{"formula": "PdPtSi2", "sg": "P2_1/m, No. 11", "xc": "optB88-vdW", "computed band gap [eV]": 0.00}
{"formula": "PtZnSr3O6", "sg": "R-3c, No. 167", "xc": "HSE06@PBE", "computed band gap [eV]": 4.09}
{"formula": "PbCu2O2", "sg": "C2/c, No. 15", "xc": "SCAN", "computed band gap [eV]": 0.75, "experiment": "band gap 1.7 eV (powder, optical measurement)"}
{"formula": "CaK2H2Br2", "sg": "P4/mmm, No. 123", "xc": "HSE03", "computed band gap [eV]": 4.50}
{"formula": "Ti6TaZrSi8", "sg": "Pmm2, No. 25", "case": "under 4 GPa", "xc": "PBEsol", "computed band gap [eV]": 0.00}
{"formula": "MnCdS2", "sg": "Cm, No. 8", "case": "-2.4% uniaxial deformation along [010]", "xc": "LDA", "computed band gap [eV]": 1.09, "experiment": "unstrained Mn0.5Cd0.5S (alloy): optical gap 2.24 eV (powder, direct-gap plot, (αhν)^2, diffuse reflectance Tauc plot)"}
{"formula": "BiLi2SbO6", "sg": "P4/m, No. 83", "xc": "LAK", "computed band gap [eV]": 0.64}
{"formula": "SnSi2", "sg": "Imm2, No. 44", "case": "under +3.38% shear between [010] and [001]", "xc": "PBEsol", "computed band gap [eV]": 0.19}